Sr5Nb4O15 in P-3c1, no. 165 was studied in DFT (r2SCAN) (remark: of the electrons alone, at long wavelengths), where its refraction index equals 2.12 and its birefringence equals 0.139. antifluorite Mg2Sn in Fm-3m was studied in r2SCAN+D3 (remark: of the electrons alone, at long wavelengths), where its refraction index equals 3.85 and its birefringence equals 0.000. In the lab, Mg2Sn (Fm-3m) shows a refractive index of 4.2 (at 550 nm, approximate value). In2Te3 (indium sesquitelluride) in Imm2, no. 44 (geometry optimized at the r²SCAN+rVV10 level) was studied in DFT (r2SCAN) (remark: of the electrons alone, at long wavelengths), where its refraction index equals 3.03 and its birefringence equals 0.0114. NaBa4Sb3O12 in Im-3m, no. 229 was studied in r2SCAN0 (remark: of the electrons alone, at long wavelengths), where its refraction index equals 1.90 and its birefringence equals 0.000. ilmenite magnesium titanium trioxide (geometry optimized at the r²SCAN+rVV10 level) was studied in DFT (r2SCAN) (remark: of the electrons alone, at long wavelengths), where its refraction index equals 2.09 and its birefringence equals 0.271. Measurements on it find a refractive index of 2.19 (geikielite (hexagonal), mean index). Within r2SCAN0, perovskite potassium trifluoromagnesate (remark: of the electrons alone, at long wavelengths) is found to have a refraction index of 1.40 and a birefringence of 0.000. Measurements on it find a refractive index of 1.404 (at 632.8 nm). scheelite SrWO4 in I41/a was studied in RPBE (remark: of the electrons alone, at long wavelengths), where its refraction index equals 1.81 and its birefringence equals 0.00477. As measured, SrWO4 (I41/a) has a refractive index of 1.8947 (scheelite, single crystal, at 589.3 nm, in the basal plane, minimum deviation prism). cubic diamond (carbon) was studied in HSEsol (remark: of the electrons alone, at long wavelengths), where its refraction index equals 2.36 and its birefringence equals 0.000. As measured, it has a refractive index of 2.42 (diamond, average index). As measured, C (graphite, P63/mmc) has a size of the birefringence of 0.5 (single crystal). Within PBE+D3, wurtzite gallium mononitride in P6_3mc, no. 186 (remark: of the electrons alone, at long wavelengths) is found to have a refraction index of 2.43 and a birefringence of 0.0378. In the lab, GaN (P63mc) shows a refractive index of 2.35 (wurtzite, at 1000 nm). Within r2SCAN+rVV10 with independent particles and HSE06's gap, ZrSe3 (zirconium triselenide) in P2_1/m, no. 11 (geometry optimized at the r²SCAN+rVV10 level) (remark: at long wavelengths) is found to have a refraction index of 3.09 and a birefringence of 0.598. rocksalt caesium fluoride was studied in hybrid DFT (HSE06) (remark: of the electrons alone, at long wavelengths), where its refraction index equals 1.48 and its birefringence equals 0.000. Experiment gives it a refractive index of 1.478 (at 589.3 nm, immersion method). dolomite calcium magnesium dicarbonate in R-3, no. 148 was studied in B3LYP (remark: of the electrons alone, at long wavelengths), where its refraction index equals 1.60 and its birefringence equals 0.164. Experiment gives it a refractive index of 1.62 (dolomite, single value for birefringent mineral) and a size of the birefringence of 0.18 (dolomite, single crystal).